With r2SCAN, we obtain for monazite-type CaSO4 in P21/c a density of states effective mass for electrons of 0.52 mₑ, an electron effective density of states (Nc) at 300 K of 9.4e+18 cm^-3, a ΔE to next CB of 0.48 eV, a hole mass of 6.4 mₑ, a valence-band density-of-states effective mass of 8.0 mₑ and an effective valence band density of states (300 K) of 5.7e+20 cm^-3. With r2SCAN shifted to the HSE06 gap, we obtain for RbKMg2H6 in P4/mmm a direct absorption edge (α = 1 μm⁻¹) of 5.54 eV, a theoretical absorption edge offset above Eg of 2.16 eV, a direct absorption edge (α = 10 μm⁻¹) of 5.85 eV, a linear absorption coefficient (direct transitions, 589 nm) of 0.00 per μm and a maximum theoretical PV efficiency for a 0.5-micrometer-thick absorber (direct absorption only) of 0.0 %. Calculations on TaNb3V4O20 in Pm with r2SCAN shifted to the HSE06 gap yield a n (λ = 589 nm, E at 16° to a) of 2.19, a principal refractive index at 589 nm (axis inclined 16° to c) of 2.20 and a real part of the refractive index for E ∥ b at 589 nm of 2.21. With r2SCAN shifted to the HSE06 gap, we obtain for PrAlH6 in R-3m (remark: 4f levels left out) a direct absorption edge (α = 1 μm⁻¹) of 3.79 eV, a theoretical absorption edge offset above Eg of 0.81 eV, a direct absorption edge (α = 10 μm⁻¹) of 4.06 eV, a linear absorption coefficient (direct transitions, 589 nm) of 0.00 per μm and a maximum theoretical PV efficiency for a 0.5-micrometer-thick absorber (direct absorption only) of 0.2 %. Calculations on SrNi2Cu in R-3m with r2SCAN yield a number of electrons in occupied 3d states per Ni atom of 9.0, a centre of gravity of the occupied Ni 3d states with respect to the Fermi energy of -1.57 eV, a number of electrons in occupied 3d states per Cu atom of 9.8 and a centre of gravity of the occupied Cu 3d states with respect to the Fermi energy of -3.02 eV. With r2SCAN, we obtain for Y2Ni3PtIn2 in P3m1 a number of electrons in occupied 4d states per Y atom of 2.2, a centre of gravity of the occupied Y 4d states with respect to the Fermi energy of -2.41 eV, a number of electrons in occupied 3d states per Ni atom of 8.9, a centre of gravity of the occupied Ni 3d states with respect to the Fermi energy of -1.50 eV, a number of electrons in occupied 5d states per Pt atom of 9.0 and a centre of gravity of the occupied Pt 5d states with respect to the Fermi energy of -3.43 eV. Calculations on GdMg2Cu9 in P63/mmc with r2SCAN yield a magnetic moment of 0.00 μ_B/atom. Experiment gives it a saturation moment per atom of 0.5833 μB (single crystal, in a saturating field, magnetisation isotherm). With r2SCAN, we obtain for Ca2Au3Sn2 in R-3m a bulk modulus B0 of 66 GPa.